We ran TPSS on Ti2CuAl (P4/mmm) and found that its electronic density of states near the Fermi level (within about 0.2 eV) is 0.998 states/eV per atom.

When Sr2HfNbO6 (P4/mmm) (+2.25% uniaxial strain along [110], other dimensions held) is calculated with DFT-LDA, the electronic density of states near the Fermi level (within about 0.2 eV) is 0.249 states/eV per atom, the E(ε) − E(0) is 7.192 meV/atom and the uniaxial stress σ (positive in tension) is 7.857 GPa.

When B2 RuAl is calculated with GGA-PBE, the electronic density of states near the Fermi level (within about 0.2 eV) is 0.814 states/eV per atom, the mean Fermi velocity ⟨vF⟩ is 5.449 10⁵ m/s, the arithmetic mean of the Voigt and Reuss shear moduli is 106.3 GPa, the Young's modulus (Voigt–Reuss–Hill average) is 271.6 GPa, the elastic stiffness c11 is 315.4 GPa and the elastic stiffness c12 is 147.0 GPa. Experimentally, RuAl (Pm-3m) has a shear modulus of 106 GPa (polycrystal, experimental column of Table 8) and a Young's modulus of 267 GPa.

We ran GGA-PBEsol on WMoMnB2 (Cmmm) ((001) biaxial strain, ε∥ = -2.25%, ε⊥ = 0) and found that its electronic density of states near the Fermi level (within about 0.2 eV) is 0.549 states/eV per atom, its spin polarisation of the electronic states near the Fermi level is 21.32 %, its maximum spin magnetic moment on a single atom is 1.630 Bohr magnetons, its E(ε) − E(0) is 25.54 meV/atom and its average in-plane stress (tensile positive) is -17.97 GPa.

When ordered Sn0.5Ge0.5Pb2 (P3m1) (at 1 gigapascals) is calculated with GGA-PBE, the electronic density of states near the Fermi level (within about 0.2 eV) is 0.207 states/eV per atom.

We ran LDA (VWN) on ordered TaS0.5Se1.5 (P3m1) and found that its electronic density of states near the Fermi level (within about 0.2 eV) is 0.781 states/eV per atom.

We ran PBE+D3(BJ) on PtSTe (P3m1) (at 0.5 gigapascals) and found that its electronic density of states near the Fermi level (within about 0.2 eV) is 0.262 states/eV per atom and its mean Fermi velocity ⟨vF⟩ is 4.906 10⁵ m/s.

We ran GGA-PBE on InGa2As2Sb (P3m1) (+1.5% biaxial strain in the (0001) plane) (remark: doubtful) and found that its electronic density of states near the Fermi level (within about 0.2 eV) is 0.026 states/eV per atom.

When Na3Hg (Fm-3m) is calculated with GGA-PBEsol, the electronic density of states near the Fermi level (within about 0.2 eV) is 0.413 states/eV per atom and the mean Fermi velocity ⟨vF⟩ is 8.038 10⁵ m/s.

We ran DFT-LDA on an isolated sheet of VNbS4 (uniaxial strain of +1% parallel to the shortest primitive vector) and found that its electronic density of states near the Fermi level (within about 0.2 eV) is 0.916 states/eV per atom and its maximum spin magnetic moment on a single atom is 0.000 Bohr magnetons.

We ran DFT-LDA on In4P3N (P-43m) (remark: doubtful) and found that its electronic density of states near the Fermi level (within about 0.2 eV) is 0.042 states/eV per atom.

When Hf2V (P-3m1) (at 1 GPa) is calculated with GGA-PBE, the electronic density of states near the Fermi level (within about 0.2 eV) is 1.031 states/eV per atom.

When CoZn (P-6m2) ((0001) in-plane biaxial strain of +2.25%) is calculated with GGA-PBE, the electronic density of states near the Fermi level (within about 0.2 eV) is 1.162 states/eV per atom, the mean Fermi velocity ⟨vF⟩ is 2.499 10⁵ m/s, the spin polarisation of the electronic states near the Fermi level is -68.55 %, the maximum spin magnetic moment on a single atom is 1.432 Bohr magnetons and the average in-plane stress (tensile positive) is 5.572 GPa.

We ran r2SCAN meta-GGA on ordered Sn0.25Si0.625Ge0.125 (P3m1) ([11-20] axis strained by +1%, remaining dimensions unchanged) and found that its electronic density of states near the Fermi level (within about 0.2 eV) is 0.037 states/eV per atom, its E(ε) − E(0) is 0.976 meV/atom and its uniaxial stress σ (positive in tension) is 1.383 GPa.

We ran GGA-PBE on ZrTi2VC4 (Pmmm) (-1.2% biaxial strain in the (001) plane) and found that its electronic density of states near the Fermi level (within about 0.2 eV) is 0.315 states/eV per atom, its E(ε) − E(0) is 5.169 meV/atom and its average in-plane stress (tensile positive) is -6.668 GPa.

When La2RuAlO6 (R-3) ([0001] axis strained by -1.5%, remaining dimensions unchanged) is calculated with LDA (VWN), the electronic density of states near the Fermi level (within about 0.2 eV) is 0.470 states/eV per atom, the spin polarisation of the electronic states near the Fermi level is -74.31 % and the maximum spin magnetic moment on a single atom is 0.592 Bohr magnetons.

When MnFe (P4/mmm) (lattice parameters set to MnGa values) is calculated with GGA-PBEsol, the electronic density of states near the Fermi level (within about 0.2 eV) is 1.888 states/eV per atom, the mean Fermi velocity ⟨vF⟩ is 2.338 10⁵ m/s, the spin polarisation of the electronic states near the Fermi level is 12.50 % and the maximum spin magnetic moment on a single atom is 1.952 Bohr magnetons.

When YCd3 (Fm-3m) is calculated with r2SCAN meta-GGA, the electronic density of states near the Fermi level (within about 0.2 eV) is 0.307 states/eV per atom, the mean Fermi velocity ⟨vF⟩ is 8.736 10⁵ m/s, the arithmetic mean of the Voigt and Reuss shear moduli is 25.27 GPa, the Young's modulus (Voigt–Reuss–Hill average) is 67.13 GPa, the elastic stiffness c11 is 83.09 GPa and the elastic stiffness c12 is 56.14 GPa.

We ran GGA-PBE on AuCd (P-6m2) and found that its electronic density of states near the Fermi level (within about 0.2 eV) is 0.315 states/eV per atom.

We ran r2SCAN meta-GGA on VWSSe3 (P3m1) ((0001) in-plane biaxial strain of +3%) and found that its electronic density of states near the Fermi level (within about 0.2 eV) is 0.104 states/eV per atom, its spin polarisation of the electronic states near the Fermi level is -6.43 % and its maximum spin magnetic moment on a single atom is 1.144 Bohr magnetons.

When LaRu2Cd2B (P4/mmm) is calculated with GGA-PBE, the electronic density of states near the Fermi level (within about 0.2 eV) is 0.647 states/eV per atom.

When Ta3W2C5 (R-3m) ((0001) in-plane biaxial strain of -1.5%) is calculated with GGA-PBEsol (remark: doubtful), the electronic density of states near the Fermi level (within about 0.2 eV) is 0.335 states/eV per atom.

We ran DFT-LDA on Ni (Fm-3m) and found that its electronic density of states near the Fermi level (within about 0.2 eV) is 1.669 states/eV per atom, its mean Fermi velocity ⟨vF⟩ is 2.832 10⁵ m/s, its spin polarisation of the electronic states near the Fermi level is -77.87 % and its maximum spin magnetic moment on a single atom is 0.576 Bohr magnetons. Experimentally, Ni (Fm-3m) has an ordered moment of 0.62 μB (for Ni, neutron scattering).

When FePtAuNi (Pmmm) (lattice parameters set to FePtPdNi values) is calculated with r2SCAN meta-GGA, the electronic density of states near the Fermi level (within about 0.2 eV) is 0.675 states/eV per atom, the mean Fermi velocity ⟨vF⟩ is 3.177 10⁵ m/s, the spin polarisation of the electronic states near the Fermi level is -67.40 % and the maximum spin magnetic moment on a single atom is 3.392 Bohr magnetons.